| compound | space group | system | functional | remark | result | lab value |
|---|---|---|---|---|---|---|
| Mg₂AgInSe₄ | I-42m, No. 121 | - | DD-r2SCANH | - | computed smallest valence-to-conduction band gap at the same k-point 2.702 eV | - |
| delafossite AgAlO2 | R-3m | at 12 GPa | LC-ωPBE | - | computed smallest valence-to-conduction band gap at the same k-point 9.020 eV | - |
| Sc₂InN₃ | P-3m1, No. 164 | - | mBEEF | - | computed smallest valence-to-conduction band gap at the same k-point 2.608 eV | - |
| Na₃AuC₄N₄ | R3c, No. 161 | - | GW (G0W0@r2SCAN) | - | computed smallest valence-to-conduction band gap at the same k-point 6.965 eV | - |
| cubic antiperovskite Ca3GeO | Pm-3m | - | DFT-HSE06 | - | computed smallest valence-to-conduction band gap at the same k-point 0.496 eV | Ca3GeO (Imma): optical gap = 0.8 eV (from a Tauc plot for a direct gap, at room temperature, by diffuse reflectance, on a pressed powder) |
| Zn₄InGaO₇ | P6₃/mmc, No. 194 | - | DFT-HSE06 | - | computed smallest valence-to-conduction band gap at the same k-point 2.780 eV | - |
| Na₂SiGeH₆ | Pm, No. 6 | - | r2SCANh+SOC | - | computed smallest valence-to-conduction band gap at the same k-point 3.309 eV | - |
| Mg₂ZnO₃ | Immm, No. 71 | at 8 GPa | optB88-vdW | - | computed smallest valence-to-conduction band gap at the same k-point 3.804 eV | - |
| Ga₄TeSeS₂ | Cm, No. 8 | +2% biaxial strain in the (100) plane | HSEsol | - | computed smallest valence-to-conduction band gap at the same k-point 1.190 eV | - |
| CuAu-ordered Ga₀.₅Al₀.₅N | P-4m2, No. 115 | at 16 GPa | DFT-PBEsol | - | computed smallest valence-to-conduction band gap at the same k-point 3.325 eV | - |
| BeZnSeTe | Pmm2, No. 25 | +1.5% uniaxial strain along [001] | GLLB-SC | - | computed smallest valence-to-conduction band gap at the same k-point 2.380 eV | - |
| CaZn₃O₄ | Amm2, No. 38 | - | M08-SO | - | computed smallest valence-to-conduction band gap at the same k-point 5.297 eV | - |
| Ca₃As₂ | P-3m1, No. 164 | - | MGGAC | - | computed smallest valence-to-conduction band gap at the same k-point 2.339 eV | - |
| Cs₂Ga₂BrCl₅ | P1, No. 1 | +1% biaxial strain in the (001) plane | PBEsol+D3 | - | computed smallest valence-to-conduction band gap at the same k-point 3.547 eV | - |
| Mg₂Al₂S₃Te₂ | P-3m1, No. 164 | -2.4% biaxial strain in the (0001) plane, other dimensions held | DFT (LDA) | - | computed smallest valence-to-conduction band gap at the same k-point 2.728 eV | - |
| CaS₃ | Aea2, No. 41 | - | DFT-r2SCAN | - | computed smallest valence-to-conduction band gap at the same k-point 1.161 eV | - |
| BiGaO3 | Pcca | -2.4% uniaxial strain along [001] | DFT-HSE06 | - | computed smallest valence-to-conduction band gap at the same k-point 3.235 eV | - |
| GaAlB₂Sb₄ | Pmm2, No. 25 | +3% biaxial strain in the (001) plane | DFT-r2SCAN | doubtful: the gap is so narrow that the bands may be crossed or inverted | computed smallest valence-to-conduction band gap at the same k-point 0.044 eV | - |
| Ca₃Sb₂S₄Te₂ | R-3m, No. 166 | -1.5% biaxial strain in the (0001) plane | HSE06+D3(BJ) | - | computed smallest valence-to-conduction band gap at the same k-point 1.560 eV; strain energy 3.847 meV per atom; mean biaxial stress (tension positive) -1.687 GPa | - |
| K₂CdGeS₄ | I-4, No. 82 | - | AM05 | - | computed smallest valence-to-conduction band gap at the same k-point 2.270 eV | - |
| TlAlS₂ | I-4m2, No. 119 | - | DFT (LDA) | - | computed smallest valence-to-conduction band gap at the same k-point 1.813 eV | - |
| AgSiSb | R3m, No. 160 | - | QSGW | - | computed smallest valence-to-conduction band gap at the same k-point 2.394 eV | - |
| rutile HfO₂ | - | +2% biaxial strain in the (001) plane | DFT-HSE06 | - | computed smallest valence-to-conduction band gap at the same k-point 5.470 eV | unstrained HfO2 (monoclinic, P21/c): smallest direct gap = 5.61 eV (powder, 300 K, diffuse reflectance) |
| Fr₂CdH₄ | I4/mmm, No. 139 | +1.8% shear strain between [001] and [110] | DFT-HSE06 | - | computed smallest valence-to-conduction band gap at the same k-point 2.582 eV; strain energy 0.109 meV per atom; τ 0.103 GPa | - |
| AgIn5S4Se4 | P-42m | - | DFT-HSE06 | - | computed smallest valence-to-conduction band gap at the same k-point 1.395 eV | - |
| In₂Hf₂O₇ | C2/m, No. 12 | on the lattice of Sc2Hf2O7 | BLYP | - | computed smallest valence-to-conduction band gap at the same k-point 2.601 eV | - |
| Zn₃AsI₃ | Pm, No. 6 | - | DFT-r2SCAN | - | computed smallest valence-to-conduction band gap at the same k-point 1.979 eV | - |
| In₃Al₄P₄As₃ | R3m, No. 160 | at 3 GPa | DFT-HSE06 | - | computed smallest valence-to-conduction band gap at the same k-point 1.915 eV | - |
| K2PtS2 | Cmc21 | - | DFT-HSE06 | - | computed smallest valence-to-conduction band gap at the same k-point 2.934 eV | - |
| zinc-blende BeSe | F-43m | +0.5% biaxial strain in the (001) plane | DSH+SOC | - | computed smallest valence-to-conduction band gap at the same k-point 5.748 eV | unstrained BeSe (zincblende, F-43m): smallest direct gap = 5.5 eV (direct gap at zone centre) |
| Sc₂In₂AlN₅ | R3m, No. 160 | - | DFT-r2SCAN | - | computed smallest valence-to-conduction band gap at the same k-point 2.699 eV | - |
| GaAlB₂N₄ | R3m, No. 160 | -1% biaxial strain in the (0001) plane | DFT (LDA) | - | computed smallest valence-to-conduction band gap at the same k-point 3.719 eV | - |